Computed values

Task: estimate the r²SCAN result for a (10$\bar{1}$)-oriented surface of double perovskite Sr$_{2}$YSbO$_{6}$.
Answer: surface energy 1.36 J/m²

Q: What does HSE give for rubidium potassium silver phosphide (RbK2Ag3P2) [R-3m]?
A: The calculated band gap is 1.70 eV.

Task: estimate the r²SCAN result for a (11$\bar{2}$0)-oriented surface of Hf$_{3}$Co$_{8}$Cu [R3m, no. 160].
Answer: surface energy 2.47 J/m²

Q: What does r²SCAN give for Y2NiGaSn5 [Amm2]?
A: The shear modulus is 42 GPa and the Young's modulus is 106 GPa.

Q: What does r²SCAN give for a (20$\bar{1}$)-oriented surface of Sc$_{5}$As$_{2}$ [C2/c, no. 15]?
A: The surface energy is 1.14 J/m².

Q: What does HSE give for Sr$_{4}$PtO$_{6}$ [R$\bar{3}$c, no. 167]?
A: The lattice thermal conductivity along a at 300 K by the Boltzmann equation in HSE06 is 3.13 W/(m K), the lattice thermal conductivity along b at 300 K by the Boltzmann equation in HSE06 is 3.13 W/(m K), the lattice thermal conductivity along c at 300 K by the Boltzmann equation in HSE06 is 3.61 W/(m K), the free path beyond which half of the heat is carried at 300 K by the Boltzmann equation in HSE06 is 18.1 nm, the mean lattice thermal conductivity with one isotope of each element at 300 K by the Boltzmann equation in HSE06 is 3.30 W/(m K) and the share of the heat-carrying phonons' scattering that is by four-phonon collisions at 300 K by the Boltzmann equation in HSE06 is 6.0 %.

Task: estimate the r²SCAN result for SrZnPF [P4/nmm].
Answer: volume 18.1 Å³ per atom
As measured, SrZnPF (P4/nmm) has a volume of 18.31 Å³/atom (diffraction).

Q: What does r²SCAN give for Sc$_{3}$NS$_{3}$ [Pnma, no. 62]?
A: The lattice thermal conductivity in its best direction at 300 K by the Boltzmann equation in r2SCAN is 5.91 W/(m K).

Task: estimate the HSE06, with r2SCAN's spin-orbit correction result for ZrGeTe$_{4}$ [Cmc2$_{1}$, no. 36] (wavelength: 620, thickness: 100, diameter: 5, bias: 1.2, gap: HSE06, bands: hse06).
Answer: calculated band gap in the photodiode 0.65 eV

Task: estimate the GGA-PBEsol result for antiperovskite Cr$_{3}$GaN.
Answer: volume 10.8 Å³ per atom

Task: estimate the HSE result for defect chalcopyrite CdGa2Se4 [I-4].
Answer: calculated least direct gap 2.44 eV
Measurements on it find a smallest direct gap of 2.5 eV (direct, photoconductivity).

Task: estimate the r²SCAN result for DyTh$_{3}$Pd$_{12}$ [P$\bar{3}$m1, no. 164].
Answer: bulk modulus 148 GPa

Q: What does HSE give for Y7Cu3Te12 [P1]?
A: The calculated least direct gap is 1.77 eV.

Q: What does r²SCAN give for HoPt3 [Pm-3m]?
A: The shear modulus is 81 GPa and the Young's modulus is 213 GPa.

Q: What does strained cells' levels (r2SCAN, without spin-orbit coupling) give for Sr$_{3}$ZnON$_{2}$ [P4/mmm, no. 123]?
A: The holes' deformation potential is 2.4 eV.

Task: estimate the derived from Eliashberg theory (on r2SCAN's linear response, with PBEsol's spin-orbit correction) result for PtGe4 [Ccce].
Answer: thermodynamic critical field at 0 K 0 mT

Q: What does r²SCAN give for SmAgIn2 [P4/mmm]?
A: The volume is 23.9 Å³ per atom.

Task: estimate the r²SCAN result for mullite-type BiMn$_{2}$O$_{5}$.
Answer: energy of formation -1.87 eV per atom

Task: estimate the r2SCAN+rVV10 result for Gd$_{2}$SeI$_{2}$ [R$\bar{3}$m, no. 166].
Answer: bulk modulus 28 GPa

Task: estimate the AMSET without the carriers' screening of phonons (r2SCAN's bands fitted to HSE06's, with spin-orbit coupling) result for chalcopyrite ZnGeAs2 [I-42d].
Answer: mobility with 10¹⁹ electrons per cm³ at 300 K by AMSET 1450 cm²/(V s)

Q: What does HSE give for β-Li$_{3}$TaO$_{4}$?
A: The volume is 9.3 Å³ per atom.
When it is measured, the volume is 9.43 Å³/atom (293 K, diffraction).

Task: estimate the derived from AMSET without the carriers' screening of phonons (r2SCAN's bands fitted to HSE06's, with spin-orbit coupling), and from the phonons' Boltzmann equation (r2SCAN) result for CuGaSiSe$_{4}$ [I$\bar{4}$, no. 82].
Answer: peak figure of merit with electrons at 600 K for the lattice scaled from 300 K 0.122

Task: estimate the strained cells' stresses (r2SCAN) result for AlSiP [P3m1, no. 156] (temperature: 600, bands: hse06, carriers: electrons, doping: 19).
Answer: longitudinal modulus, as AMSET was given it 165 GPa

Task: estimate the r²SCAN result for a (110)-oriented surface of Pd$_{6}$Si [Cmcm, no. 63].
Answer: work function 4.74 eV